DFT results

## BaO4I2 [Ccce]
PBEsol results
formation energy: -1.11 eV/atom

## Si2CGe [Fmm2]
LDA results
volume: 16.2 Å³/atom

## Sr2Cu2SiGe [P-6m2]
HSE06 results
remark: without LO-TO splitting
highest zone-center phonon frequency: 278 cm-1

## SrAgIn [Imm2]
PBEsol results
longitudinal speed of sound in a polycrystal: 3.383 km/s
transverse speed of sound in a polycrystal: 1.783 km/s
elastic Debye temperature: 199.1 K

## hexagonal Sb2Te [P-3m1], +1.6% strain applied along the [1-100] axis
r2SCAN results
density of states within about 0.2 eV of the Fermi level: 0.069 states/eV per atom

## BiInCdTe [R3m]
r2SCAN results
formation energy: -0.30 eV/atom

## LuLaS3 [Cmcm]
PBEsol results
lowest optical phonon at the zone centre (negative if imaginary): 53.76 cm⁻¹

## TaW2N3 [P31m]
vdW-DF2 results
formation energy: -0.31 eV/atom

## PdPtLu2 [Fm-3m]
TPSS results
density of states within about 0.2 eV of the Fermi level: 0.515 states/eV per atom

## Au2Pd3V [Cmmm]
HSE06 results
remark: not the ground state
computed band gap: 0.00 eV

## NbTiLa2Ge2 [P-4m2], +2% (001) biaxial strain
TM results
remark: doubtful: the cell isn't fully relaxed
volume: 23.3 Å³/atom

## HgZnSe2 [P3m1]
r2SCAN results
remark: without LO-TO splitting
highest zone-center phonon frequency: 223 cm-1

## SnLiAs [R-3m]
SOGGA results
formation energy: -0.36 eV/atom

## Al2Ni [Fm-3m]
LDA results
density of states within about 0.4 eV of the Fermi level: 0.439 states/eV per atom
highest zone-centre vibration of the computed cell: 344.4 cm⁻¹

## PbSnSr6NF [F-43m]
PBEsol results
lowest optical phonon at the zone centre (negative if imaginary): 13.23 cm⁻¹

## AuWHf2 [P4/mmm]
PET-OMat-S (machine-learned potential) results
volume: 19.1 Å³/atom

## Co2NiGeSi2 [P4mm], in the RuCo2GeSi2 lattice
PET-OMat-S (machine-learned potential) results
remark: without LO-TO splitting
highest zone-center phonon frequency: 340 cm-1

## NbAuAl2 [P4/mmm], on the lattice of NbRhAl2
r2SCAN results
remark: doubtful
Drude plasma energy (along c): 5.002 eV

## PbSbTe3 [P21/m]
rVV10 results
lowest optical phonon at the zone centre (negative if imaginary): 29.45 cm⁻¹

## Ag2HOCl [P4mm]
HSE06+D3(BJ) results
formation energy: -0.50 eV/atom

## L12 TiAl3 [Pm-3m], +1% uniaxial strain along [110], other dimensions held
r2SCAN results
mean distance to the nearest neighbour: 2.797 Å
shortest distance from Ti to its first shell of neighbours: 2.797 Å
longest distance from Ti to its first shell of neighbours: 2.825 Å

## SnIn2Ni3 [P6/mmm]
r2SCAN results
lattice constant a: 5.169 Å
lattice constant c: 4.401 Å
density: 8.551 g/cm³
mean distance to the nearest neighbour: 2.609 Å

## Ga5In3Sb8 [P3m1]
r²SCANh results
computed smallest direct gap: 0.303 eV

## Ga2AsSb [P3m1], 8 GPa
PET-OMAD-S (machine-learned potential) results
volume: 22.8 Å³/atom

## LiKTe [P63/mmc]
PET-OMAD-S (machine-learned potential) results
volume: 30.2 Å³/atom
observed: LiKTe (P4/nmm): volume = 30.12 Å³/atom (diffraction)

## PtS [P42/m], -0.75% (001) biaxial strain
GFN1-xTB (tight binding) results
energy relative to the unstrained cell: 0.871 meV/atom
mean in-plane stress, positive in tension: -1.047 GPa

## HgSr2P2 [I4/mmm]
BLYP results
hole mass (harmonic mean over directions): 0.425 m_e
elastic constant C11: 68.01 GPa
elastic constant C12: 19.15 GPa
elastic constant C13: 6.37 GPa
elastic constant C33: 84.12 GPa

## Pt2MgYSb2 [P-4m2]
LDA results
density of states within about 0.4 eV of the Fermi level: 0.324 states/eV per atom
energy of mixing from MgPtSb and YPtSb in the F-43m structure: 33.59 meV/atom

## Mg4Ba3O7 [Immm]
MACE-MPA-0 (machine-learned potential) results
remark: doubtful: it relaxed to a cell whose proportions differ from the given one's by over 8%
volume: 19.0 Å³/atom

## CuPt2Ta [I4/mmm]
TM results
formation energy: -0.56 eV/atom

## CrPt4Pd [Pmmm]
LDA results
net magnetic moment: 0.19 μB/atom

## Al3Ga4Sb7 [R3m]
LDA results
computed smallest direct gap: 0.251 eV